{"compound": "Na2Os2Sb5", "space_group": "Fmmm", "system": "spin-restricted", "method": "r2SCAN", "mean atomic volume [Å^3/atom]": 25.7}
{"compound": "Lu2Fe4SnGeSi2", "space_group": "Amm2", "method": "r2SCAN", "mean atomic volume [Å^3/atom]": 16.6}
{"compound": "NaFe4In2SbO12", "space_group": "Pmma", "method": "r2SCAN+U", "mean atomic volume [Å^3/atom]": 11.7}
{"compound": "FeNi2Au", "space_group": "P4/mmm", "method": "r2SCAN", "mean atomic volume [Å^3/atom]": 12.7}
{"compound": "CoPb", "space_group": "Immm", "method": "r2SCAN", "mean atomic volume [Å^3/atom]": 20.9}
{"compound": "NbMoMnB2", "space_group": "P4/mbm", "method": "r2SCAN", "mean atomic volume [Å^3/atom]": 11.2}
{"compound": "Ti3Mn2FeN", "space_group": "F-43m", "method": "r2SCAN", "mean atomic volume [Å^3/atom]": 12.5}
{"compound": "Co2PtGe", "space_group": "I-4m2", "method": "r2SCAN", "mean atomic volume [Å^3/atom]": 12.6}
{"compound": "CuPd2F6", "space_group": "C2/m", "method": "r2SCAN", "mean atomic volume [Å^3/atom]": 12.9}
{"compound": "Hf3CN", "space_group": "R3m", "method": "r2SCAN", "mean atomic volume [Å^3/atom]": 14.4}
{"compound": "Y2RuO6", "space_group": "C2/c", "method": "r2SCAN", "mean atomic volume [Å^3/atom]": 12.7}
{"compound": "HgNbSe3", "space_group": "P4/nmm", "method": "r2SCAN+rVV10", "mean atomic volume [Å^3/atom]": 24.4}
{"compound": "InVO4", "space_group": "Pca21", "method": "r2SCANh", "mean atomic volume [Å^3/atom]": 10.6, "experiment": "InVO4 (Cmcm): volume = 13.53 Å³/atom (diffraction)"}
{"compound": "ZrRuF8", "space_group": "P4/mmm", "method": "r2SCAN+rVV10", "mean atomic volume [Å^3/atom]": 12.3}
{"compound": "Mg2PdPt", "space_group": "Fm-3m", "method": "r2SCAN", "mean atomic volume [Å^3/atom]": 15.6}
{"compound": "YVI5", "space_group": "P-3", "method": "r2SCAN+U+rVV10", "mean atomic volume [Å^3/atom]": 37.6}
{"compound": "U2TiC2", "space_group": "C2/m", "method": "r2SCAN", "mean atomic volume [Å^3/atom]": 13.6}
{"compound": "Fe3Ru4Ga", "space_group": "Im-3m", "method": "r2SCAN", "mean atomic volume [Å^3/atom]": 13.1}
{"compound": "KOsBeH7", "space_group": "C2", "method": "r2SCAN", "mean atomic volume [Å^3/atom]": 12.6}
{"compound": "FeO2", "space_group": "P42/mnm", "method": "r2SCAN", "mean atomic volume [Å^3/atom]": 9.8, "experiment": "FeO2 (P1): volume = 14.21 Å³/atom (diffraction)"}
{"compound": "WN", "space_group": "Pm-3m", "method": "r2SCAN", "mean atomic volume [Å^3/atom]": 11.5, "experiment": "WN (P-6m2): volume = 10.23 Å³/atom (diffraction)"}
{"compound": "La6FeRu", "space_group": "P21/m", "method": "r2SCAN", "mean atomic volume [Å^3/atom]": 30.8}
{"compound": "Mg2WSe4", "space_group": "Cm", "method": "r2SCAN+rVV10", "mean atomic volume [Å^3/atom]": 21.7}
{"compound": "LaRuSiO5", "space_group": "C2/c", "method": "r2SCAN+rVV10", "mean atomic volume [Å^3/atom]": 12.1}